| formula | space group | case | functional | remark | result | experiment |
|---|---|---|---|---|---|---|
| Mg2ZnN2 | #139 | - | DFT-PBEsol | - | volume 11.8 Å³/atom | - |
| SnZnO2 | #99 | - | PBE+D3(BJ) | - | hole mass (harmonic mean over directions) 1.059 m_e | - |
| CuHV2O6 | #146 | - | DFT-PBEsol | - | volume 9.0 Å³/atom | - |
| Li2TaNbO6 | #148 | - | DFT (LDA) | - | calculated band gap 2.82 eV | - |
| Na2FBr | #166 | - | DFT-PBEsol | - | density 3.198 g/cm³; mean distance to the nearest neighbour 2.581 Å; lattice constant a 3.746 Å; lattice constant c 18.57 Å; mean distance from the Br site to its 6 nearest neighbours 2.853 Å | - |
| GaAgO2 | #194 | on the lattice of ScAgO2 | HSE03 | - | calculated smallest direct gap 2.536 eV | unstrained GaAgO2 (Pna21): band gap = 2.19 eV (powder) |
| Mg2Zn3O5 | #160 | at 6 GPa | DFT-PBE | - | change in volume -4.319 % | - |
| PtNi3Ti2Si2 | Pm | +1.2% uniaxial strain along [001] | DFT-PBEsol | - | calculated band gap 0.00 eV | - |
| Ta3NiSi4 | #6 | -3% biaxial strain in the (001) plane | RPBE | doubtful: the average over energy may be far from the value at the Fermi level itself, and can even change the other way | density of states within about 0.2 eV of the Fermi level 0.391 states/eV per atom | - |
| beta-Si3N4 | #176 | -2.4% biaxial strain in the (0001) plane, other dimensions held | HSE06@PBE | - | calculated smallest direct gap 5.907 eV | unstrained Si3N4 (Fd-3m): band gap = 4.85 eV (powder, soft X-ray emission and absorption) |
| CsAgMgSe2 | P-4m2 | on the lattice of CsKMgSe2 | DFT-r2SCAN | - | calculated smallest direct gap 0.830 eV | - |
| W3MoS5Se3 | #6 | at 6 GPa | rev-vdW-DF2 | - | lattice constant a 5.479 Å; lattice constant b 3.168 Å; lattice constant c 12.02 Å; density 8.320 g/cm³; mean distance to the nearest neighbour 2.427 Å; shortest distance from W to its first shell of neighbours 2.391 Å | - |
| IrPd2NiSi2 | #156 | - | PET-OMat-S (machine-learned potential) | - | elastic constant C44 60.55 GPa; Poisson's ratio (Hill average) 0.366; longitudinal speed of sound in a polycrystal 4.559 km/s; transverse speed of sound in a polycrystal 2.093 km/s; elastic Debye temperature 288.9 K | - |
| WMo | #65 | - | DFT (LDA) | - | volume 15.3 Å³/atom | - |
| TiVCo2Si2 | #11 | +1% biaxial strain in the (001) plane | MACE-MPA-0 (machine-learned potential) | - | volume 12.8 Å³/atom | - |
| ε-FeSi | #198 | - | DFT-r2SCAN | - | formation energy -0.28 eV/atom | formation enthalpy = -78.9 kJ/mol, or -0.409 eV/atom (298 K) |
| CuAsCl4 | C2/m | on the lattice of CuSbCl4 | PBE+D3(BJ) | - | mean distance to the nearest neighbour 2.514 Å; mean distance from the As site to its 6 nearest neighbours 2.541 Å | - |
| ZrGeSi2O8 | #143 | at 8 GPa | DFT-PBE | - | electron effective mass 0.64 m_e | - |
| Pb6SeTe5 | C2/m | -1.2% biaxial strain in the (100) plane | HSE06@PBE | - | calculated smallest direct gap 1.008 eV | - |
| Pb2TiSnO6 | #87 | - | DFT-r2SCAN | - | electron effective mass 0.38 m_e | - |
| PtAu | #166 | - | MACE-MPA-0 (machine-learned potential) | - | shear modulus (Hill average) 42.84 GPa; Young's modulus (Hill average) 119.9 GPa; elastic constant C11 299.8 GPa; elastic constant C12 176.8 GPa; elastic constant C13 150.4 GPa; elastic constant C33 255.9 GPa | - |
| TiVW2N2 | #20 | -1% biaxial strain in the (001) plane | DFT-r2SCAN | - | volume 11.4 Å³/atom | - |
| Ni2H | #166 | spins ferromagnetic | DFT-PBE | - | formation energy -0.01 eV/atom | NiH0.5 (alloy): formation enthalpy = -2.2 kJ/mol, or -0.0152 eV/atom (298 K, calorimetry) |
| Ga4NAs3 | #65 | at 8 GPa | MACE-MPA-0 (machine-learned potential) | - | volume 15.5 Å³/atom | - |